In<sub>2</sub>AlP<sub>2</sub>As(11-20) (P3m1), 6.1 Å film; PBEsol; mean NN distance 2.461 Å; slab thickness d between the centres of the outermost atoms 4.864 Å; shortest interatomic distance 2.350 Å
PbCdSnTeSe<sub>2</sub> (Cm); PET-OMat-S (machine-learned potential); heat of formation -0.43 eV per atom
CdZn<sub>3</sub>S<sub>2</sub>O<sub>2</sub> (Amm2); SevenNet-l3i5 (machine-learned potential); bulk modulus B 72 GPa
RbZnCl<sub>3</sub> (P6<sub>3</sub>/mmc); MACE-MPA-0+D3(BJ) (machine-learned potential); G<sub>Hill</sub> 6.58 GPa; polycrystalline Young's modulus (Hill) 17.90 GPa; second-order elastic constant C<sub>11</sub> 36.52 GPa; second-order elastic constant C<sub>12</sub> 14.94 GPa; second-order elastic constant C<sub>13</sub> 8.27 GPa; second-order elastic constant C<sub>33</sub> 58.24 GPa
W<sub>2</sub>Mo(010) (Fmmm), 11.1 Å film; PBE; DOS near E<sub>F</sub> (about ±0.2 eV) 0.709 states/eV per atom
RhCu<sub>5</sub>Al<sub>6</sub> (Pmmm), neutral point defect Rh<sub>Cu</sub> (next to 8 Al and 6 Cu), 24-atom cell; PBEsol; average nearest-neighbor outward relaxation at the defect site 0.003 Å; largest displacement magnitude among host-lattice atoms 0.035 Å
ordered PbSe<sub>0.6</sub>Te<sub>0.4</sub>(100) (C2/m), 19.4 Å film; PBE; mean NN distance 3.019 Å; slab thickness d between the centres of the outermost atoms 18.36 Å; shortest interatomic distance 2.817 Å
In<sub>2</sub>GaAl<sub>3</sub>P<sub>3</sub>As<sub>3</sub>(010) (Cm), 12.1 Å film; PBEsol+D3(BJ) (remark: doubtful: it includes the strain energy of another functional's geometry); surface energy γ 1.03 J m-2
BiSbSeTe<sub>2</sub> (P2/m); PBEsol+D3(BJ) (remark: doubtful: it includes the strain energy of another functional's geometry); heat of formation -0.22 eV per atom
Ba<sub>2</sub>F<sub>2</sub>BrCl (P4mm), point defect O<sub>Cl</sub>, 1 in 4; r²SCAN (remark: doubtful: it includes the strain energy of another functional's geometry); substitution energy 2.66 eV
PbBi(001) (Fm-3m), 16.0 Å film; PBEsol; DOS near E<sub>F</sub> (about ±0.2 eV) 0.739 states/eV per atom
Zr<sub>3</sub>Ni<sub>3</sub>Sb<sub>4</sub> (I-43d), neutral point defect Sb<sub>i</sub>, 40-atom cell, from the pure elements; r²SCAN; formation enthalpy 4.76 eV
ZrVTeS<sub>7</sub> (P1); TPSS; calculated VBM–CBM gap 0.00 eV
SrHg(110) (Pm-3m), 5.7 Å film; PET-OMAD-S (machine-learned potential); surface energy γ 0.44 J m-2
LiAg2Cd (Fm-3m), (110) surface, 9.4 Å film; revPBE+D3(BJ) (remark: doubtful: it includes the strain energy of another functional's geometry); surface energy γ 1.33 J m-2
Al3As2Bi (I-4m2), (100) surface, 8.3 Å film; PBEsol; CBM depth below vacuum 4.22 eV
HfSnSiGeO<sub>8</sub> (I-4m2); MS2; effective mass of electrons 0.33 m₀
Si4C (I-4m2), Sb substituting for Si (site 5 of 5), 12.5% Sb; r²SCAN; DOS near E<sub>F</sub> (about ±0.4 eV) 0.187 states/eV per atom
SnPS<sub>3</sub> (R-3); r2SCAN+rVV10; volume per atom 24.0 A^3/atom [observed: SnPS3 (P21/c): volume 22.66 Å³/atom (diffraction)]
body-centered tetragonal In(001), 13.6 Å film; PET-OMat-S (machine-learned potential); surface energy γ 0.35 J m-2 [observed: In (I4/mmm): mean surface energy 0.63 J/m² (generally measured just below the melting point)]
TlAlPAs(010) (Pm), 6.2 Å film; LDA; CBM depth below vacuum 4.69 eV
In<sub>5</sub>P<sub>2</sub>AsSb<sub>2</sub>(11-20) (R3m), 4.4 Å film; PBEsol; surface energy γ 0.40 J m-2
Ru<sub>2</sub>CoCuAl<sub>2</sub> (Cmmm); WC; DOS near E<sub>F</sub> (about ±0.2 eV) 0.833 states/eV per atom; spin polarization ratio near the Fermi energy -23.42 %; maximum atom-resolved spin moment 1.183 Bohr magnetons
PdNiGeSi(001) (P2<sub>1</sub>/m), 6.0 Å film; r2SCAN+rVV10; surface energy γ 1.63 J m-2
Zr<sub>3</sub>N<sub>2</sub> (R-3c); PBE; DOS near E<sub>F</sub> (about ±0.2 eV) 0.411 states/eV per atom
LiTiO<sub>2</sub> (I4<sub>1</sub>/amd), point defect Pb<sub>Li</sub>, 12.5% Pb; PBE; a-axis lattice constant 4.189 Å; unit cell dimension c 8.744 Å; average distance from the impurity site to the 6 nearest atoms 2.354 Å; ΔV<sub>atom</sub>/V<sub>atom</sub> 8.901 %
ordered Sn<sub>0.25</sub>Si<sub>0.125</sub>Ge<sub>0.625</sub> (P-42m); LAK (remark: doubtful: it includes the strain energy of another functional's geometry); excess enthalpy over a mechanical mixture of P-43m Si<sub>3</sub>Ge<sub>5</sub> and P-43m Sn<sub>3</sub>Ge<sub>5</sub> 35.83 meV atom⁻¹
Ni<sub>3</sub>Al<sub>5</sub> (C2/m); PBEsol; a-axis lattice constant 9.319 Å; b-axis length 5.416 Å; unit cell dimension c 4.399 Å
Ga2NP (P3m1), neutral Ga vacancy (site 4 of 6), 36-atom cell, from the pure elements; PBE+D3 (remark: doubtful: it includes the strain energy of another functional's geometry); formation enthalpy 2.69 eV
ordered Cd<sub>0.5</sub>Hg<sub>0.5</sub>Te(11-20) (P3m1), 9.2 Å film; HSE06; IP 5.70 eV
Ga<sub>3</sub>Al<sub>3</sub>As<sub>3</sub>Bi<sub>2</sub>Sb(010) (Cm), 19.2 Å film; PBE; CBM depth below vacuum 3.98 eV
ordered Bi<sub>2</sub>S<sub>1.5</sub>Te<sub>1.5</sub> (C2/m), ultrathin sheet, 1 layer; PET-OMAD-S (machine-learned potential) (remark: doubtful: it includes the strain energy of another functional's geometry); heat of formation -0.25 eV per atom